Crystal, Space group, Method, Result, experimental value
rutile titanium dioxide, -, HSE06, calculated direct band gap 3.39 eV, smallest direct gap = 3.2 eV (rutile)
K2SiO3, Cmcm, HSE06, calculated direct band gap 5.68 eV, -
CrVO4-type indium phosphate, -, HSE06, calculated direct band gap 4.76 eV; ρ 4.73 g/cm3, "density = 4.9 g/cm³ (orthorhombic, 298 K)"
CuGaCl4, "I-4, No. 82", PBE, calculated direct band gap 1.91 eV, -
AuAlS2, "P3m1, No. 156", HSE06, calculated direct band gap 2.42 eV; ρ 6.59 g/cm3, -
Li2V(PO4)F2, P1, r²SCAN+U, calculated direct band gap 1.57 eV, -
Cs3TlTeS, P21/m, HSE06, calculated direct band gap 2.64 eV, -
PbGeF8, R-3, HSE06, calculated direct band gap 4.71 eV, -
Mg3SiTe, "P4/nmm, No. 129", HSE06, calculated direct band gap 1.31 eV, -
zavaritskite (bismuth oxyfluoride), "P4/nmm, No. 129", r2SCAN, calculated direct band gap 3.74 eV, "band gap = 3.93 eV (powder, diffuse reflectance)"
Pd2ThO6, "P-31m, No. 162", HSE06, calculated direct band gap 3.06 eV, -
AgGaSiTe4, "Pc, No. 7", HSE06, calculated direct band gap 2.07 eV, -
Co4I3Br9, R32, HSE06, calculated direct band gap 2.12 eV; calculated fundamental gap including spin–orbit effects 1.96 eV, -
YPaSe4, "P2/m, No. 10", HSE06, calculated direct band gap 2.29 eV, -
CaMgBeN2, "P4/nmm, No. 129", HSE06, calculated direct band gap 2.05 eV, -
RuP4, P-1, HSE06, calculated direct band gap 2.02 eV, "RuP4 (r, CdP4 type, P21/c): band gap = 0.38 eV (powder, 300 to 500 K, thermal gap, twice the resistivity activation energy, resistivity vs temperature)"